Simulation summary

We ran DFT-LDA on Nb3TaAs2P2 (Cm) (+2% biaxial strain in the (001) plane) (remark: doubtful) and found that its density of states N(E) averaged over approximately EF ± 0.2 eV is 0.172 states/eV per atom.
We ran r2SCAN meta-GGA on Ru3PdSi4 (Amm2) and found that its density of states N(E) averaged over approximately EF ± 0.2 eV is 0.426 states/eV per atom.
We ran DFT (PBEsol) on Al2NiRu (P4/mmm) (-0.8% biaxial strain in the (001) plane) and found that its density of states N(E) averaged over approximately EF ± 0.2 eV is 0.354 states/eV per atom, its Fermi velocity averaged over the Fermi surface is 5.284 10⁵ m/s, its elastic strain energy is 1.520 meV per atom and its average of the two in-plane principal stresses (tension taken as positive) is -2.776 GPa.
We ran DFT (PBE) on face-centered cubic Co (+2.4% biaxial strain in the (001) plane) and found that its density of states N(E) averaged over approximately EF ± 0.2 eV is 1.212 states/eV per atom, its Fermi velocity averaged over the Fermi surface is 3.612 10⁵ m/s, its spin polarization near the Fermi level is -74.37 %, its maximum local spin moment is 1.748 μ_B, its elastic strain energy is 9.171 meV per atom and its average of the two in-plane principal stresses (tension taken as positive) is 5.013 GPa. In the lab, Co (cubic close-packed (fcc), nanocrystalline, Fm-3m) shows an ordered moment of 1.8 μB (film, 21.6 nm, for Co, 300 K, SQUID magnetometry).
When BaSb2 (P21/m) (-1.5% uniaxial strain along [010]) is calculated with DFT (PBE) (remark: doubtful), the density of states N(E) averaged over approximately EF ± 0.2 eV is 0.129 states/eV per atom.
We ran PBE+D3(BJ) on Pt3TeSe5 (Cm) (-1.6% biaxial strain in the (010) plane) and found that its density of states N(E) averaged over approximately EF ± 0.2 eV is 0.282 states/eV per atom, its elastic strain energy is 4.987 meV per atom and its average of the two in-plane principal stresses (tension taken as positive) is -2.486 GPa.
When AlPt (R-3m) is calculated with r2SCAN meta-GGA, the density of states N(E) averaged over approximately EF ± 0.2 eV is 0.253 states/eV per atom, the Fermi velocity averaged over the Fermi surface is 10.29 10⁵ m/s and the ΔE relative to P213 is 283.8 meV per atom.
We ran LDA (VWN) on SnWSe4 (P2/m) and found that its density of states N(E) averaged over approximately EF ± 0.2 eV is 0.399 states/eV per atom.